{"compound": "strontium orthoplumbate", "space_group": "Pbam", "method": "DFT-HSE06", "calculated band-gap energy [eV]": 2.63, "lab value": "band gap = 1.75 eV (orthorhombic Pbam, powder, 300 K, UV-Vis diffuse reflectance)"}
{"compound": "KBa2Ga5Si", "space_group": "P-6m2", "method": "DFT-r2SCAN", "cell volume per atom [Å3/atom]": 28.2}
{"compound": "titanium vanadium oxide Ti₄VO₅", "space_group": "C2/m", "method": "DFT-r2SCAN", "ρ [g/cm³]": 5.03, "DOS at EF [per eV per atom]": 0.23}
{"compound": "manganese cobalt palladium nitride MnCo₂PdN", "space_group": "P4₂/mmc", "method": "DFT-r2SCAN", "magnetic moment per atom [μB per atom]": 1.50}
{"compound": "iron osmium oxide FeOsO₄", "space_group": "P2₁2₁2", "method": "r2SCAN+U", "FM stabilisation energy against the most favourable competing order [meV per magnetic atom]": -168}
{"compound": "sodium carbide NaC₆", "space_group": "P6₃/mmc", "method": "r2SCAN+rVV10", "magnetic moment per atom [μB per atom]": 0.00}
{"compound": "potassium niobium sulfide KNbS₂", "space_group": "P-6m2", "method": "DFT-r2SCAN", "ΔEf [eV/atom]": -1.39}
{"compound": "lithium zinc scandium sulfide Li₃Zn₂ScS₅", "space_group": "P3m1", "method": "DFT-r2SCAN", "magnetic moment per atom [μB per atom]": 0.00}
{"compound": "cobalt iron sulfide CoFe₂S₆", "space_group": "P-1", "method": "r2SCAN+rVV10", "ρ [g/cm³]": 4.91, "cohesive energy [eV/atom]": 4.23, "DOS at EF [per eV per atom]": 0.174}
{"compound": "rubidium cobalt fluoride RbCo₂F₆", "space_group": "P4/nmm", "method": "r2SCAN+U", "ρ [g/cm³]": 4.11, "formation energy with respect to competing phases [meV/atom]": 64}
{"compound": "rubidium calcium chloride", "space_group": "Cmcm", "method": "DFT-HSE06", "calculated smallest direct gap [eV]": 6.76}
{"compound": "cubic cesium manganese fluoride", "method": "r2SCAN+U+rVV10", "ρ [g/cm³]": 5.08, "formation energy with respect to competing phases [meV/atom]": -20}
{"compound": "NaSbTe₂", "space_group": "P6₃mc", "method": "DFT-r2SCAN", "ε∞ (r2SCAN)": 14.19}
{"compound": "magnesium manganese sulfide MgMnS₂", "space_group": "Imm2", "method": "r2SCAN+rVV10", "ΔEf [eV/atom]": -1.37}
{"compound": "rubidium gadolinium fluoride Rb₃GdF₆", "space_group": "P-3m1", "method": "DFT-r2SCAN", "remark": "the magnetic order is undecided", "highest magnetic moment on any atom [μ_B]": 6.83, "magnetisation μ0M [T]": 0.42, "FM stabilisation energy against the most favourable competing order [meV per magnetic atom]": 0.0}
{"compound": "CsGeBr₂Cl", "space_group": "P3m1", "method": "DFT-HSE06", "calculated band-gap energy [eV]": 1.88}